{"compound": "Mg3Zn2O5", "space_group": "Immm", "method": "DFT (PBEsol)", "heat of formation [eV per atom]": -2.25}
{"compound": "KPS3", "space_group": "C2/m", "method": "DFT (PBE)", "remark": "doubtful", "mh* (harmonic average over directions) [m0]": 1.904}
{"compound": "HgCd2S2Se", "space_group": "P3m1", "method": "MACE-MPA-0 (machine-learned potential)", "remark": "without LO-TO splitting", "top zone-centre optical mode [1/cm]": 261}
{"compound": "In3GaSe3S", "system": "atomically thin sheet", "method": "PET-OMAD-S (machine-learned potential)", "lowest zone-centre optic mode frequency (negative when imaginary) [1/cm]": 36.33}
{"compound": "WMoSe4", "space_group": "P-6m2", "method": "optB88-vdW", "single-crystal elastic constant C33 [GPa]": 47.45, "single-crystal elastic constant C44 [GPa]": 12.38, "Poisson's ratio (Hill)": 0.234}
{"compound": "B1 LiH", "system": "-3% uniaxial strain along [110]", "method": "MACE-MPA-0 (machine-learned potential)", "energy relative to the unstrained structure [meV per atom]": 2.435, "uniaxial stress (tension positive) [GPa]": -3.414}
{"compound": "Cr3Ge", "space_group": "Pm-3n", "method": "DFT (PBEsol)", "heat of formation [eV per atom]": -0.17}
{"compound": "Sn3TeSe5", "space_group": "P31m", "method": "DFT (LDA)", "remark": "doubtful: it includes the strain energy of another functional's geometry", "heat of formation [eV per atom]": -0.28}
{"compound": "Au3AgCuIn", "space_group": "P-6m2", "system": "at 2.5 GPa", "method": "DFT (PBEsol)", "DOS within ~0.2 eV of EF [states/eV per atom]": 0.283}
{"compound": "HfZrMo2N4", "space_group": "P-6m2", "system": "-2% biaxial strain in the (0001) plane", "method": "PET-OMat-S (machine-learned potential)", "energy relative to the unstrained structure [meV per atom]": 16.30, "average of the two in-plane principal stresses (tension taken as positive) [GPa]": -12.34}
{"compound": "Ga3AlN4", "space_group": "Cmmm", "method": "DFT (PBE)", "lowest zone-centre optic mode frequency (negative when imaginary) [1/cm]": 146.9}
{"compound": "trigonal Se", "space_group": "P3221", "system": "-2.4% biaxial strain in the (0001) plane", "method": "PBE+D3(BJ)", "mean atomic volume [A^3/atom]": 23.6, "measured": "unstrained Se (P3221): volume = 27.10 Å³/atom (diffraction)"}
{"compound": "Co9Cu", "space_group": "Amm2", "method": "DFT (PBE)", "magnetic moment per atom [μB per atom]": 1.46}
{"compound": "HfTiO4", "space_group": "Pc", "system": "-1% biaxial strain in the (001) plane", "method": "PET-OMat-S (machine-learned potential)", "energy relative to the unstrained structure [meV per atom]": 2.158, "average of the two in-plane principal stresses (tension taken as positive) [GPa]": -3.244}
{"compound": "AuAlSe2", "space_group": "P3m1", "method": "MACE-MPA-0 (machine-learned potential)", "lowest zone-centre optic mode frequency (negative when imaginary) [1/cm]": 21.36}
{"compound": "low cristobalite (SiO2)", "method": "DFT (PBEsol)", "heat of formation [eV per atom]": -2.86, "measured": "formation enthalpy = -909.5 kJ/mol (α-cristobalite, 298 K)"}